2H-silver aluminum oxide, Cr_Ag defect, 1 of 8 replaced; DFT-PBEsol; substitution energy 0.21 eV
Ti₃ZrN₄(100) surface (space group I4/mmm, no. 139), film thickness 6.5 Å; hybrid DFT (HSE06) (remark: doubtful: it includes the strain energy of another functional's geometry); surface energy 1.32 J/m²
Al₃B₂As₅(112̄0) surface (space group R3m, no. 160), film thickness 5.6 Å; rev-vdW-DF2; electron affinity 4.18 eV
chalcopyrite magnesium silicon arsenide, Mn_Si defect, 1 of 8 replaced; DFT (r2SCAN); substitution energy 0.97 eV
Ca2BiSb (space group R3m); DFT (r2SCAN); energy of formation -0.95 eV per atom
Ir₃Si (space group I4/mcm, no. 140); r2SCAN-L; density of states within about 0.4 eV of the Fermi level 0.590 states/eV per atom
WTiHfGe₆ (space group P2, no. 3), neutral V_Hf defect, 36-atom supercell, elemental reference states; r2SCAN+SOC (remark: doubtful: it includes the strain energy of another functional's geometry); defect formation energy 3.18 eV
orthorhombic platinum silicide; DFT (r2SCAN); volume 15.1 Å³ per atom [measured: volume = 14.79 Å³/atom (diffraction)]
K4In4AsP3 (space group P1); DFT (r2SCAN); volume 29.7 Å³ per atom
RhSn2 (space group I4/mcm, tetragonal), substitutional rhenium impurity at the tin site, 1 in 16; PET-MAD-S 1.6 (machine-learned potential); substitution energy 2.68 eV
NiTi₂As (space group P1̄, no. 2); DFT-PBEsol (remark: doubtful: it relaxed to a cell whose proportions differ from the given one's by over 8%); density of states within about 0.4 eV of the Fermi level 0.861 states/eV per atom
Bi₄Ti (space group P4/mcc, no. 124); DFT-PBEsol; lattice constant a 6.959 Å; lattice constant c 5.811 Å; density 10.43 g/cm³; mean distance to the nearest neighbour 2.936 Å; shortest distance between two atoms 2.905 Å
VAgK₂Se₄(100) surface (space group Fddd, no. 70), film thickness 5.9 Å; HISS; electron affinity 3.09 eV
Ba2Pt4Ga3Sn (space group P-4m2), neutral Sn-on-Pt antisite (site 2 of 3), 30-atom cell; vdW-DF-C09; density of states within about 0.4 eV of the Fermi level 0.485 states/eV per atom
L21 AlCu₂Ti, vanadium on the titanium site, 12.5% V doping; GAM; density of states within about 0.4 eV of the Fermi level 0.553 states/eV per atom; spin polarisation near the Fermi level 15.40 %; net spin moment of the cell 1.754 μB; largest spin moment on one atom 1.960 μB
PdAu2Cu2Zn2 (space group C2/m), (001) surface, 18.8 Å film; DFT (r2SCAN); surface energy 1.35 J/m²